At the PW91 level, GaB2N2P (P3m1) (at 10 GPa) shows a directionally averaged hole effective mass (harmonic mean) of 0.374 m₀. At the GFN1-xTB (tight binding) level, monoclinic ordered Zr$_{0.25}$Ti$_{0.75}$O$_{2}$ (P2/m, #10) (-1% biaxial strain in the (010) plane) shows an E$_{strained}$ − E$_{unstrained}$ of 1.870 meV/atom and a mean biaxial stress (tension positive) of -3.089 GPa. At the DFT-PBEsol level, rhombohedral GeTe (-0.8% biaxial strain in the (11-20) plane) shows a lowest optical phonon frequency at Γ (imaginary shown as negative) of 70.82 cm^-1. At the HSE03 level, a sheet of lead chloride (PbCl$_{2}$) shows an electron affinity χ of 4.02 eV. According to DFT-PBEsol, Mn5O8 (C2/m) has an average volume per atom of 10.0 Å^3/atom. Experiment gives it a volume of 10.42 Å³/atom (diffraction). According to PET-OMAD-S+D3(BJ) (machine-learned potential), orthorhombic ordered In$_{0.5}$Al$_{0.5}$N (Pmn2$_{1}$, #31) has an average volume per atom of 12.5 Å^3/atom. According to DFT (LDA), antifluorite Na$_{2}$Se (+2% biaxial strain in the (110) plane) has an electron effective mass of 0.21 m₀. At the DFT-PBEsol level, HfO2 (P42/nmc) (-2.4% biaxial strain in the (001) plane) shows a perpendicular strain ε$_{⊥}$ along the (001) normal of 1.179 %. At the DFT-PBE level, monoclinic HfSi$_{2}$O$_{6}$ (C2, #5) shows a directionally averaged hole effective mass (harmonic mean) of 3.999 m₀. At the DFT-PBE level, hexagonal Fe-Ni-Sn compound FeNiSn$_{2}$ (P6/mmm, #191) (at 3 GPa) shows an electronic density of states near the Fermi level (within about 0.4 eV) of 0.715 states/eV per atom, a spin polarisation near the Fermi level of -20.56 % and a highest spin magnetic moment among all atomic sites of 1.745 μB. According to DFT-PBE, hexagonal MnSrO$_{3}$ (P6$_{3}$/mmc, #194) (-4.5% biaxial strain in the (0001) plane) (remark: not the ground state) has a magnetic moment of 0.60 μ_B/atom. According to DFT (LDA), Cs2Zn3N2S (P6/mmm) has a lattice constant a of 6.148 Å, a length of lattice vector c of 6.635 Å, a D$_{calc}$ of 3.991 g/cm^3 and a mean distance to the closest neighbouring atom of 2.382 Å.